Rb3MnCo2F9 in P63/mmc
functional: r2SCAN meta-GGA
maximum spin magnetic moment on a single atom: 4.640 Bohr magnetons

MnO in R-3m, -0.5% biaxial strain in the (0001) plane
functional: WC
maximum spin magnetic moment on a single atom: 4.349 Bohr magnetons
measured: unstrained MnO (NaCl type, rhombohedrally distorted, R-3m): ordered moment 4.7 μB (for Mn)

Cd4NiO5 in R-3m
functional: PBE+U
maximum spin magnetic moment on a single atom: 1.780 Bohr magnetons

TlNiO3 in Pnma
functional: PBE+U
maximum spin magnetic moment on a single atom: 1.450 Bohr magnetons

rhombohedral BiFeO3 in R3c
functional: mBJ
maximum spin magnetic moment on a single atom: 4.012 Bohr magnetons
measured: ordered moment 3.75 μB (R3c, for Fe)

Ba2Sr2V3O10 in Fmm2
functional: r2SCAN meta-GGA
maximum spin magnetic moment on a single atom: 1.080 Bohr magnetons

Y$_{2}$Fe$_{14}$Ga$_{3}$C$_{2}$ in C2/m, #12
functional: DFT (PBE)
maximum spin magnetic moment on a single atom: 2.440 Bohr magnetons

Ti$_{3}$VO$_{8}$ in P$\bar{4}$m2, #115
functional: LDA+U
maximum spin magnetic moment on a single atom: 1.098 Bohr magnetons

Tl$_{4}$CuCrF$_{8}$ in P4/mmm, #123
functional: r2SCAN meta-GGA
maximum spin magnetic moment on a single atom: 3.280 Bohr magnetons

Rb$_{2}$CuFeF$_{6}$ in I4/mmm, #139
functional: r2SCAN meta-GGA
maximum spin magnetic moment on a single atom: 4.190 Bohr magnetons

TlZnCoF$_{6}$ in P$\bar{3}$1c, #163
functional: r2SCAN meta-GGA
maximum spin magnetic moment on a single atom: 2.830 Bohr magnetons

MnGeS$_{2}$ in C2/m, #12
functional: LDA (VWN)+U
maximum spin magnetic moment on a single atom: 4.457 Bohr magnetons

Cd4V2O7 in Cmce
functional: PBE+U
maximum spin magnetic moment on a single atom: 1.870 Bohr magnetons

ordered MnSn$_{0.5}$Si$_{0.5}$ in P$\bar{6}$m2, #187
functional: DFT-LDA
maximum spin magnetic moment on a single atom: 1.726 Bohr magnetons

Ba3Eu2Hg5Sn in P-6m2
functional: PBE+U
maximum spin magnetic moment on a single atom: 6.790 Bohr magnetons

ZrNbTi2O8 in C222
functional: DFT (PBE)
maximum spin magnetic moment on a single atom: 0.244 Bohr magnetons

Lu$_{3}$Co$_{2}$Si$_{3}$ in Cmcm, #63
functional: DFT (PBE)
maximum spin magnetic moment on a single atom: 0.230 Bohr magnetons

Lu$_{3}$Al$_{5}$VO$_{14}$ in P321, #150
functional: r2SCAN meta-GGA
maximum spin magnetic moment on a single atom: 1.000 Bohr magnetons

MgVO$_{3}$ in Cmcm, #63
functional: DFT (PBEsol)
maximum spin magnetic moment on a single atom: 0.992 Bohr magnetons

Zn$_{2}$InCrO$_{5}$ in P6$_{3}$/mmc, #194
functional: PBE+U
maximum spin magnetic moment on a single atom: 3.030 Bohr magnetons

MnFeO$_{3}$ in R3c, #161
functional: DFT (PBEsol)
maximum spin magnetic moment on a single atom: 3.729 Bohr magnetons

Ba$_{4}$AlFeNb$_{2}$O$_{12}$ in Amm2, #38, +4.5% uniaxial deformation along [010], cell otherwise fixed
functional: vdW-DF-cx
maximum spin magnetic moment on a single atom: 3.900 Bohr magnetons

MgCoO$_{2}$ in Pmmm, #47
functional: DFT (PBE)
maximum spin magnetic moment on a single atom: 2.369 Bohr magnetons

InCrBr$_{3}$ in P2$_{1}$/c, #14, -1.5% biaxial strain parallel to (001)
functional: rev-vdW-DF2
maximum spin magnetic moment on a single atom: 3.640 Bohr magnetons
strain energy: 1.082 meV/atom
mean in-plane normal stress in the tension-positive convention: -0.376 GPa

BiI3-type ferric chloride
functional: r2SCAN meta-GGA
maximum spin magnetic moment on a single atom: 3.947 Bohr magnetons
measured: ordered moment 4.3 μB (for Fe, at 4.2 K, by neutron diffraction)

NiAlF$_{5}$ in C2/m, #12, +1.6% biaxial strain parallel to (001)
functional: r2SCAN meta-GGA
maximum spin magnetic moment on a single atom: 1.803 Bohr magnetons

SrPbCrNbO$_{6}$ in F$\bar{4}$3m, #216
functional: PBE0
maximum spin magnetic moment on a single atom: 2.806 Bohr magnetons

CsFeCrF$_{6}$ in Imma, #74
functional: r2SCAN meta-GGA
maximum spin magnetic moment on a single atom: 3.740 Bohr magnetons

VSSe, two-dimensional (2D) nanosheet
functional: HSE06 hybrid DFT
remark: doubtful: the run may have ended in a false, metastable or unconverged electronic or spin state
maximum spin magnetic moment on a single atom: 1.268 Bohr magnetons

Li$_{4}$CrVO$_{6}$ in C2/c, #15
functional: PBE+U
maximum spin magnetic moment on a single atom: 2.890 Bohr magnetons

Ni$_{9}$Al$_{2}$Ge in P$\bar{3}$m1, #164
functional: DFT (PBE)
maximum spin magnetic moment on a single atom: 0.168 Bohr magnetons

CuCoF$_{5}$ in Pnma, #62
functional: PBE+U
maximum spin magnetic moment on a single atom: 3.170 Bohr magnetons